formula	space group	system	theory	remark	calculated band gap [eV]	measured
InAuSr4N2	Amm2	+3.6% [100] uniaxial strain	DFT (PBE)	-	0.00	-
ScGe2SbTe5	P3m1	-	PBE0	-	1.26	-
ordered Cd0.6Hg0.4S0.6Se0.4	R3m	-1.5% (0001) biaxial strain	DFT (r2SCAN)	-	0.19	-
PdHfO3	R-3	+2% uniaxial strain along [0001]	DFT (r2SCAN)	-	0.00	-
AlGaInP3	P3m1	(0001) in-plane biaxial strain of +3%, no out-of-plane cell relaxation	GW (G0W0@PBE)	-	1.56	-
SnTiS2Se2	P3m1	-3% (0001) biaxial strain	PBE0	doubtful: the step to a band edge, which was taken from another method's bands, may not hold here	1.00	-
ordered GaTe0.25Se0.25S0.5	P3m1	-	HSE06@PBE	-	1.01	-
MgGaAlSe4	R3m	-	DFT (PBEsol)	-	0.00	-
TaNbP2	Pmm2	-1% biaxial strain in the (001) plane	DFT (PBE)	-	0.00	-
cubic delta-bismuth oxide	-	-	WC	-	0.00	Bi2O3 (tetragonal): band gap 2.78 eV
Sc2AlN3	I-4m2	-	DFT (PBEsol)	-	2.03	-
Pt3Fe5	Im-3m	-	revTPSS	-	0.00	-
Hf2TiMoSi4	Pmmm	at 4 GPa	PW91	-	0.00	-
KNiF3 (potassium nickel trifluoride)	P4/mmm	pressurized to 1.5 GPa	rSCAN	-	2.27	KNiF3 (cubic perovskite, Pm-3m) at ambient pressure: band gap 6.2 eV (approximate value)
GeBiSbTe4	-	2D sheet, uniaxially strained by +3% along a shortest lattice vector	DFT-LDA	-	0.18	-
Sb2MnFeO6	R3	-	DFT (PBEsol)	-	0.00	-
β-mercury sulfide	F-43m	-	r²SCAN0	-	1.17	HgS (F-43m): optical gap 0.54 eV (film, absorption edge from transmission and reflection)
NiFeLi2O4	I-4m2	-0.8% (110) biaxial strain	DFT (PBEsol)	-	0.00	-
ordered Zr0.5Ti0.5S2	P-4m2	-	hybrid DFT (HSE06)	-	1.03	-
Pt2CsSe3	R-3m	+1% (10-10) biaxial strain	DFT (PBE)	-	0.96	-
orthorhombic silicon diselenide	Ibam	(100) in-plane biaxial strain of +1%, no out-of-plane cell relaxation	DFT-LDA	-	1.35	unstrained SiSe2 (phase not stated): band gap 2.4 eV
CdTe (cadmium telluride)	P6_422	under uniaxial strain of +2% in the [0001] direction, other dimensions fixed	DFT (PBEsol)	-	0.00	unstrained CdTe (zinc blende, F-43m): band gap 1.5 eV
LiAlCl4 (lithium tetrachloroaluminate)	P-42c	-	PBEsol0	-	7.62	-
CdSnS2	P4/nmm	-	HSEsol	-	0.00	-